When ordered Cd0.2Zn0.8Se0.8Te0.2 (space group R3m) (+0.8% biaxial strain parallel to (11-20)) is calculated with DFT (r2SCAN) (remark: without LO-TO splitting), the highest zone-center phonon is 230 cm-1.
When the Mg-Cu-Al-Zn compound Mg8Cu2AlZn (space group P422) ([001] axis strained uniaxially by -1%) is calculated with hybrid DFT (HSE06), the density of states within about 0.4 eV of the Fermi level is 0.318 states/eV per atom.
When ordered HfIn0.5Ga0.5 (space group Amm2) is calculated with DFT (PBEsol) (remark: without LO-TO splitting), the highest zone-center phonon is 225 cm-1.
When Ag2MgSiO4 (space group I-42m) is calculated with hybrid DFT (HSE06), the calculated band gap is 2.31 eV.
When the titanium molybdenum silicide Ti2MoSi2 (space group C2/m) is calculated with PET-MAD-S 1.6 (machine-learned potential) (remark: doubtful: it relaxed to a cell whose proportions differ from the given one's by over 8%), the bulk modulus is 150 GPa.
We ran DFT (r2SCAN) on the Mg-Au-Zn-Sn compound MgAu2ZnSn (space group P3m1) (with the lattice vectors of MgAu2ZnAl) and found that its density of states within about 0.2 eV of the Fermi level is 0.159 states/eV per atom.
When ordered AlP0.2As0.2Sb0.6 (space group Imm2) is calculated with PET-OMAD-S (machine-learned potential), the volume is 25.9 Å³/atom.
We ran DFT (r2SCAN) on Ir2RhAl3 (space group Cmmm) (+1% biaxial strain in the (001) plane) and found that its density of states within about 0.2 eV of the Fermi level is 0.336 states/eV per atom, its energy relative to the unstrained cell is 3.565 meV/atom and its mean in-plane stress, positive in tension is 3.953 GPa.
When BaAg2SiSe4 (space group I-42m) is calculated with DFT (r2SCAN) (remark: without LO-TO splitting), the highest zone-center phonon is 408 cm-1.
We ran DFT (r2SCAN) on the calcium yttrium copper sulfide CaYCuS3 (space group C2/m) and found that its volume is 21.0 Å³/atom.
We ran DFT (PBEsol) on the mercury zinc telluride HgZn5Te6 (space group C222) (remark: doubtful) and found that its mean electronic relative permittivity is 10.03, its mean lattice thermal conductivity at 300 K is 4.093 W/(m K), its mean lattice thermal conductivity at 300 K with a single isotope of each element is 4.153 W/(m K) and its long-wavelength refractive index (mean over directions) is 3.166.
We ran hybrid DFT (HSE06) on K2Li2PtO4 (space group C2/m) (-0.5% uniaxial strain along [001]) and found that its lowest optical phonon at the zone centre (negative if imaginary) is 85.99 cm⁻¹.
When BiSbO4 (space group I4_1/a) is calculated with HISS, the lowest optical phonon at the zone centre (negative if imaginary) is 63.75 cm⁻¹.
We ran DD-r²SCANH on beta-GaS and found that its calculated band gap is 2.74 eV. As measured, it has a band gap of 2.58 eV (2H beta layered hexagonal, 300 K, optical absorption).
When the titanium vanadium silicide Ti2VSi2 (space group P4/mbm) is calculated with DFT (r2SCAN), the formation energy is -0.75 eV/atom.
When TaNbCN (space group Pmma) is calculated with DFT (PBEsol), the volume is 10.7 Å³/atom.
We ran RPA@r²SCAN on the tungsten boride W2B3 (space group Imm2) and found that its formation energy is -0.28 eV/atom.
We ran hybrid DFT (HSE06) on the Mg-Sc-Zr compound MgScZr (space group P3m1) and found that its lowest optical phonon at the zone centre (negative if imaginary) is 101.1 cm⁻¹.
When K2HfF4Cl2 (space group C2/m) is calculated with DFT (PBEsol), the volume is 20.5 Å³/atom.
When LaAsO4 (space group I4_1/amd) (with the lattice vectors of LaVO4) is calculated with hybrid DFT (HSE06), the calculated band gap is 6.07 eV.
When ordered Zr0.5Ti0.5PtSi (space group P-4m2) (-1.6% biaxial strain parallel to (100)) is calculated with B1WC, the calculated smallest direct gap is 1.971 eV.
We ran HISS+SOC on PbGe3O8 (space group R-3) (remark: doubtful: the cell and its end members may not have kept one structure) and found that its energy of mixing from PbO2 and GeO2 in the Pa-3 structure is -15.16 meV/atom.
When RhPb2 (space group Fm-3m) is calculated with LDA (VWN), the density of states within about 0.2 eV of the Fermi level is 0.518 states/eV per atom and the mean Fermi velocity is 7.275 10⁵ m/s.
We ran PET-OMat-S (machine-learned potential) on Cu2Sb-type MnAlGe (at 10 GPa) and found that its volume is 13.8 Å³/atom. When MnAlGe (P4/nmm) at ambient pressure is measured, the volume is 15.15 Å³/atom (diffraction).
We ran hybrid DFT (HSE06) on the Zr-Pd compound Zr8Pd (space group I4/mmm) and found that its density of states within about 0.2 eV of the Fermi level is 1.119 states/eV per atom.
When the sodium yttrium sulfide NaYS2 (space group P-3m1) is calculated with DFT (PBEsol), the calculated smallest direct gap is 2.822 eV.
When β-NaN3 is calculated with PET-OMat-S (machine-learned potential), the volume is 15.2 Å³/atom.
When TiWGe (space group P-62m) is calculated with revTPSS, the density of states within about 0.2 eV of the Fermi level is 0.832 states/eV per atom.
When the beryllium mercury cadmium sulfide BeHgCd2S4 (space group R3m) is calculated with LDA (VWN), the calculated band gap is 0.55 eV.
We ran DFT (r2SCAN) on Zn3Sn3Sb5P (space group Cm) and found that its mean distance from P to its 4 nearest neighbours is 2.407 Å and its mean distance from Sb to its 4 nearest neighbours is 2.776 Å.
When pseudocubic Si3P4 (space group P-43m) is calculated with DFT (PBEsol), the formation energy is -0.13 eV/atom.
When the copper sulfide CuS (space group P6_3mc) (-2.4% biaxial strain parallel to (0001)) is calculated with DFT (PBEsol), the calculated band gap is 0.00 eV.